compound  space group  case  lab value  functional  remark  result
YLa4Ca  P4/mmm, tetragonal  -  -  DFT (PBEsol)  -  elastic stiffness constant C33 41.13 GPa; elastic stiffness constant C44 21.27 GPa; Hill-averaged Poisson ratio 0.244; polycrystalline P-wave velocity 3.014 km s⁻¹; speed of sound (shear waves, polycrystal) 1.753 km s⁻¹; Debye temperature derived from elastic moduli 177.7 K
Al4CuCo3  P4/mmm, tetragonal  -  -  DFT (PBEsol)  -  electronic DOS in a window of about ±0.4 eV centered on the Fermi energy 0.419 states/eV per atom
Nb4Ta2C3  Cm, monoclinic  W_Nb (site 4 of 4), substitution level 1/12  -  HSE03  -  electronic DOS in a window of about ±0.4 eV centered on the Fermi energy 0.274 states/eV per atom
Ga2Zn2SrBa2  R-3m, rhombohedral  -  -  PET-OMat-S (machine-learned potential)  -  wavenumber of the lowest-lying optical phonon at the Brillouin zone centre (negative if imaginary) 29.94 1/cm
AlIn2PAs2  P1, triclinic  -  -  DFT (PBEsol)  -  calculated largest energy gap near the Fermi level 0.585 eV; calculated gap between the highest occupied and lowest unoccupied levels 0.585 eV
In5Rh4Ir  P4/mmm, tetragonal  -  -  HSE06 hybrid DFT  -  electronic DOS in a window of about ±0.2 eV centered on the Fermi energy 0.269 states/eV per atom
SrCaSn  -  (110) film, about 11 Å thick, with Pb for the outermost Ca  -  N12-SX  -  electron affinity 3.2 eV
cobalt(II) antimonate  P-31m, trigonal  -  CoSb2O6 (P42/mnm): ordered moment = 3.3 μB (for Co, give or take 0.2, extrapolated to 0 K, by neutron diffraction)  mTASK  not the ground state  max. atomic spin moment ms 2.864 Bohr magnetons
CaAg4Zn2  I4/mmm  (101) surface, 12.5 Å film  -  HISS  -  electronic DOS in a window of about ±0.2 eV centered on the Fermi energy 0.259 states/eV per atom
dipotassium dimolybdate  P-1, triclinic  N_O (site 3 of 7), substitution level 1/28  -  HSE06 hybrid DFT  -  length of lattice vector a 7.052 angstrom; b lattice parameter 7.298 angstrom; c-axis length 7.671 angstrom; average distance from the impurity site to its closest neighbour 1.801 angstrom; per-atom volume change ΔV/V0 0.329 %
ordered Hf0.25Zr0.25Ti0.5S2  C2/m, monoclinic  -  -  TASK  -  hole effective mass (harmonic mean over directions) 0.342 m_e
cubic BaF2  Fm-3m  neutral H interstitial, 24-atom cell, Ba-rich  -  DFT (PBEsol)  -  E_f 2.3 eV
Al2CuNiLa  P4/nmm, tetragonal  (100) surface, 4.2 Å thick  -  HSE06 hybrid DFT  -  calculated band gap Eg 0.0 eV
RhLa2CaS2O4  P-1, triclinic  -  -  DFT (PBEsol)  doubtful: the cell and its end members may not have kept one structure  excess enthalpy over a mechanical mixture of R-3 CaLa2RhO6 and R-3 CaLa2RhS6 11.35 meV/atom
ThBrCl  P21/m  sheet, 1 layer  -  r2SCAN+D3(BJ)  -  cleavage energy Ecl 0.2 J/m²
Bi2ScO4I  P4/mmm, tetragonal  -  -  r2SCAN meta-GGA  -  calculated band gap Eg 1.9 eV